Simulation summary

MACE-MPA-0 (machine-learned potential) gives CoPtCu<sub>2</sub> (P4mm) a shear modulus (VRH average) of 72.28 GPa, an isotropic Young's modulus in the Voigt–Reuss–Hill (VRH) scheme of 189.1 GPa, a second-order elastic constant C<sub>11</sub> of 282.4 GPa, a second-order elastic constant C<sub>12</sub> of 78.49 GPa, a second-order elastic constant C<sub>13</sub> of 138.8 GPa and a second-order elastic constant C<sub>33</sub> of 203.1 GPa. MACE-MPA-0 (machine-learned potential) predicts that VAu (P2<sub>1</sub>/m) (remark: doubtful) has an enthalpy of formation of -0.01 eV atom⁻¹. r2SCAN meta-GGA predicts that a Sc<sub>4</sub>BBr<sub>3</sub>Cl<sub>2</sub>(0 1 0) slab (C2/m) (t<sub>film</sub> = 5.4 Å) has a mean density of states in a window of roughly ±0.2 eV centred on E<sub>F</sub> of 0.658 states/eV per atom. HSE06 hybrid DFT gives IrCu<sub>2</sub>Al<sub>4</sub> (Cmmm) an incompressibility of 144 GPa. r2SCAN meta-GGA predicts that a Ru<sub>5</sub>Rh(10-10) slab (R32) (t<sub>film</sub> = 5.4 Å) has a mean density of states in a window of roughly ±0.2 eV centred on E<sub>F</sub> of 1.510 states/eV per atom. HISS gives NaTbS<sub>2</sub> (R-3m) a net magnetic moment μ of 1.50 Bohr magnetons per atom. DFT (PBEsol) predicts that Ag substituting for Sn in rutile SnO2 (P42/mnm) (1 in 8) (remark: doubtful) has a cell spin magnetic moment of 0.500 μB and a largest atomic spin magnetic moment of 0.170 μB. HSEsol predicts that Ir<sub>4</sub>Ni<sub>2</sub>Pd<sub>3</sub> (Immm) has a calculated bandgap energy of 0.00 eV. HSE12s+SOC gives an InSn<sub>3</sub>Bi(1 0 0) slab (P2<sub>1</sub>/m) (t<sub>film</sub> = 7.7 Å) a calculated bandgap energy of 0.00 eV. r²SCAN+rVV10 gives a Mo<sub>Cu</sub> center in red copper oxide (Cu<sub>2</sub>O) (Pn-3m) (sublattice concentration 1/32) a cell spin magnetic moment of 5 μB and a largest atomic spin magnetic moment of 2.332 μB. PBEsol+DMFT predicts that a neutral O vacancy (site 2 of 2) in CuP2O4H4 (P21/c) (44-atom cell) has a maximum PM-phase persistent d-shell moment of 0.905 μB and a largest instantaneous d-shell magnetic moment of 0.961 μB. HSE06 hybrid DFT gives a slab cut parallel to the (100) plane of BeZn<sub>2</sub>Te<sub>3</sub> (approx. thickness: 8 Å, orientation: {110} (parent cubic basis), substitution: O for outermost Te) a calculated bandgap energy of 2.01 eV. r2SCAN meta-GGA gives a Fe<sub>4</sub>Al<sub>3</sub>Si(1 1 0) slab (P4/mmm) (t<sub>film</sub> = 4.0 Å) (remark: doubtful) a spin polarization ratio near the Fermi energy of -51.80 %. EAM (force field) predicts that TiWMoAl (F-43m) has a min. optical phonon freq. at Γ (imag. as negative) of 155.4 cm^-1. In experiments on bulk ZnSe (F-43m), the band gap is 2.58 eV (298 K). HSE06 hybrid DFT predicts that a (0 1 0)-oriented surface of zinc monoselenide (ZnSe) (Pmmn) (t<sub>film</sub> = 18.4 Å) has a calculated min. direct gap of 2.517 eV. HSE06 hybrid DFT gives a Cd<sub>5</sub>S<sub>2</sub>Se<sub>3</sub>(1 0 0) slab (I-4m2) (t<sub>film</sub> = 6.3 Å) a γ<sub>surf</sub> of 0.37 J/m². SOGGA gives As substituting for Se (next to 3 Cu and 1 Si) in Cu2SiSe3 (Imm2) (1 in 15) a substitutional energy of 0.98 eV. Experiment gives bulk CdAs2 (I4122) a band gap of 1.0 eV (298 K). r2SCAN meta-GGA gives a (0 1 0)-oriented surface of cadmium diarsenide (CdAs<sub>2</sub>) (Pna2<sub>1</sub>) (t<sub>film</sub> = 8.5 Å) a calculated bandgap energy of 0.00 eV. HSE06 hybrid DFT predicts that a neutral F<sub>i</sub> center in zinc polonide (ZnPo) (F-43m) (Zn-rich case, periodic cell with 32 atoms) (remark: doubtful: it includes the strain energy of another functional's geometry) has an E<sub>form</sub> of -1.57 eV. HSE06 hybrid DFT gives a Ga<sub>Si</sub> center (9-fold site) in NbMoSi (P31m) (sublattice concentration 1/9) a mean density of states in a window of roughly ±0.4 eV centred on E<sub>F</sub> of 0.351 states/eV per atom. rMS-RPBEl predicts that Nb<sub>4</sub>CoAs (P4/mcc) has a mean density of states in a window of roughly ±0.4 eV centred on E<sub>F</sub> of 0.779 states/eV per atom. Experiment gives bulk CsAuBr3 (I4/mmm) a band gap of 1.6 eV (optical measurement). DFT (PBEsol) predicts that a tetragonal CsAuBr3 perovskite(1 0 0) slab (7.6 Å thick) has a calculated min. direct gap of 1.497 eV. r2SCAN meta-GGA predicts that CuAg<sub>4</sub> (Immm) (remark: doubtful: the k-mesh, or the interpolation on it, may be too coarse) has a lattice parameter a of 2.881 Å, a lattice constant b of 3.869 Å and a lattice constant c of 14.51 Å. r2SCAN meta-GGA gives a ZrPd<sub>5</sub>In<sub>4</sub>(1 1 0) slab (P4/mmm) (t<sub>film</sub> = 9.4 Å) (remark: doubtful) a mean density of states in a window of roughly ±0.2 eV centred on E<sub>F</sub> of 0.417 states/eV per atom.